orthorhombic K2Ni3S4 (potassium nickel sulfide) (#70) | hybrid DFT (HSE06) | calculated Eg 2.20 eV
cubic ordered RuGe0.5Si0.5 (#225) | hybrid DFT (HSE06) | calculated Eg 0.00 eV [measured: RuGe0.5Si0.5 (alloy, P213): band gap = 0.2 eV (electrical transport)]
orthorhombic RbLuCuSe3 (rubidium lutetium copper selenide) (#63) | hybrid DFT (HSE06) | calculated Eg 0.00 eV
orthorhombic CoInGaO4 (cobalt indium gallium oxide) (#74) | hybrid DFT (HSE06) | calculated Eg 2.44 eV
tetragonal RhPt2Al3 intermetallic (#123) | DFT (r2SCAN) | calculated Eg 0.00 eV
hexagonal Mg2Co3P (magnesium cobalt phosphide) (#194) | DFT (r2SCAN) | calculated Eg 0.00 eV
monoclinic Sc2RuSn2 intermetallic (#12) | hybrid DFT (HSE06) | calculated Eg 0.00 eV
CsLi2AcBi2 (P-3m1) | hybrid DFT (HSE06) | calculated Eg 1.11 eV
tetragonal Cs2YF5 (cesium yttrium fluoride) (#123) | hybrid DFT (HSE06) | calculated Eg 8.19 eV
cubic HfOsBe4 intermetallic (#216) | hybrid DFT (HSE06) | calculated Eg 0.49 eV
rhombohedral Sr3Os2O9 (strontium osmium oxide) (#166) | hybrid DFT (HSE06) | calculated Eg 0.00 eV
rhombohedral SrSe (strontium selenide) (#160) | hybrid DFT (HSE06) | calculated Eg 3.18 eV [measured: SrSe (Fm-3m): band gap = 3.81 eV (single crystal, optical spectra)]
BaGaNbO5 (C2/c) | hybrid DFT (HSE06) | calculated Eg 4.44 eV
trigonal Rb3Sr2CaCl9 (rubidium strontium calcium chloride) (#164) | hybrid DFT (HSE06) | calculated Eg 6.11 eV
monoclinic In1 Li4 O6 Sb1 (#5) | hybrid DFT (HSE06) | calculated Eg 4.85 eV
trigonal Ac1 O8 P2 Sc1 (#164) | hybrid DFT (HSE06) | calculated Eg 6.04 eV